Simulation summary

cubic GeTe (space group Fm-3m); MS2; energy of formation: -0.08 eV per atom [experimental value: GeTe (R3m): formation enthalpy = -33.5 kJ/mol, or -0.174 eV/atom]
β-SiC, +4.5% biaxial strain in the (001) plane, other dimensions held; DFT (PBEsol); mean electronic relative permittivity: 7.383; long-wavelength refractive index (mean over directions): 2.717; birefringence (extraordinary less ordinary index): -0.041 [experimental value: unstrained SiC (F-43m): electronic permittivity = 6.52; unstrained SiC (cubic, F-43m): refractive index = 2.65 (at 589 nm); unstrained SiC (phase not stated): size of the birefringence = 0.043 (single crystal, at 589 nm)]
SiC2 (space group #164), +1% biaxial strain in the (0001) plane, other dimensions held; PBEsol0; calculated smallest direct gap: 3.840 eV
Ga4P3As (space group #38), at 6 GPa; PBE0@PBE; calculated band gap: 2.59 eV [experimental value: GaP0.75As0.25 (alloy, F-43m): band gap = 2.12 eV (300 K, indirect, single-crystal epitaxial film, optical measurement)]
Mn-Fe-Pt-Ni compound MnFePtNi (space group #47), +2.4% biaxial strain in the (001) plane, other dimensions held; DFT-LDA; net moment: 0.00 μB per atom
Pb2ZrTiO6 (lead zirconium titanium oxide) (space group #99), -1% biaxial strain in the (001) plane; PET-OMat-S (machine-learned potential); energy relative to the unstrained cell: 1.067 meV/atom; mean in-plane stress, positive in tension: -1.093 GPa
ScGaN2 (scandium gallium nitride) (space group #160), on the lattice of InGaN2; MACE-MPA-0 (machine-learned potential); lowest optical phonon at the zone centre (negative if imaginary): 102.7 cm⁻¹
SnSiO4 (space group #5), at 2 GPa; HSE06 hybrid DFT; calculated smallest direct gap: 4.818 eV
AlB3N4 (space group Pm), +3.6% shear strain between [100] and [010]; PET-MAD-S 1.6 (machine-learned potential); energy relative to the unstrained cell: 7.111 meV/atom; shear stress: 8.215 GPa
Ag-Cu-Sn compound Ag3Cu3Sn2 (space group #6), +2% uniaxial strain along [001]; PET-MAD-S 1.6 (machine-learned potential); energy relative to the unstrained cell: 1.260 meV/atom; uniaxial stress, positive in tension: 1.097 GPa
CaSrZr2O6 (space group P4/mmm); DFT-LDA; mean electron mass: 0.47 electron masses
Ba2ZrHfO6 (space group P4/mmm); DFT-LDA; energy of formation: -3.85 eV per atom
RbSn2P3O12 (space group #148), +1.6% uniaxial strain along [0001]; r2SCAN meta-GGA; mean electron mass: 0.51 electron masses
WIrO4 (tungsten iridium oxide) (space group #65), -1.6% uniaxial strain along [010]; revTPSS; calculated band gap: 0.00 eV
Mg-Mn compound MgMn (space group #221); WC (remark: not the ground state); volume: 15.6 Å³ per atom
WMoP2I2 (space group Pmc21), -1% uniaxial strain along [001]; rev-vdW-DF2; density of states within about 0.4 eV of the Fermi level: 0.603 states/eV per atom; energy relative to the unstrained cell: 0.513 meV/atom; uniaxial stress, positive in tension: -1.019 GPa